YCuSTe (R-3m) by BEEF-vdW => theoretical energy gap 1.18 eV
In2Ga3P3Sb2 (R3m) by DFT-PBEsol (remark: without LO-TO splitting) => maximum zone-center phonon frequency (no LO-TO splitting) 352 cm⁻¹
Hf2ZrTi3N6 (C2/m) by DFT-PBEsol (remark: doubtful: it relaxed to a cell whose proportions differ from the given one's by over 8%) => DOS within ~0.4 eV of E_F 0.381 states/eV per atom, Hill shear modulus 174.9 GPa, E_VRH 434.0 GPa, maximum zone-centre vibrational frequency of the computational cell 560.5 cm⁻¹, alloy formation enthalpy from the R-3m parent compounds HfTiN2 and ZrTiN2 -0.279 meV/atom, isotropic Poisson ratio (VRH) 0.240
gallium vanadate (F-43m) by TM => theoretical energy gap 3.63 eV
Ni3CuSi2 (P6/mmm) by DFT-PBEsol => bulk elastic modulus 175 GPa
BaTiNb2O8 (P-3m1), +3% uniaxial strain along [11-20] by DFT-HSE06 => theoretical minimum direct energy gap 4.495 eV
BeMn2O3 (Imm2) by r2SCAN+rVV10 (remark: not the ground state) => enthalpy of formation -2.13 eV/atom
CuSc2CrO6 (C2/m) by SOGGA (remark: doubtful) => volume per atom 10.6 Å³ per atom
Rb2SeBr4I2 (C2/m) by DFT-r2SCAN => theoretical minimum direct energy gap 1.744 eV
ScAgO2 (P6_3/mmc) by DFT-PBEsol => hole eff. mass (directional harmonic avg.) 1.484 m₀
SnCu (Cmcm) by DFT-PBEsol => volume per atom 17.8 Å³ per atom [measured: SnCu (P63/mmc): volume = 19.33 Å³/atom (diffraction)]
Al5P3AsSb (R3m) by DFT (LDA) (remark: doubtful: it includes the strain energy of another functional's geometry) => enthalpy of formation -0.43 eV/atom
ordered Cd0.5Zn0.5Se (I-42d) by WC (remark: doubtful: it includes the strain energy of another functional's geometry) => enthalpy of formation -0.60 eV/atom
SrMn2C2 (I4/mmm) by DFT-PBEsol (remark: doubtful: it relaxed to a cell whose proportions differ from the given one's by over 8%) => total magnetic moment per atom 0.31 μB/atom
LaPdAl4Ge2 (R-3m) by optPBE-vdW => volume per atom 20.9 Å³ per atom
C3FN (P2_1/m) by HSE06+D3 => volume per atom 16.3 Å³ per atom